Simulation summary

## CuTaS3 (space group Pnma), (001) surface, 5.8 Å film
AM05 results
calculated band gap: 0.4 eV
lab value: bulk CuTaS3 (Pnma): band gap 1.24 eV (photoluminescence)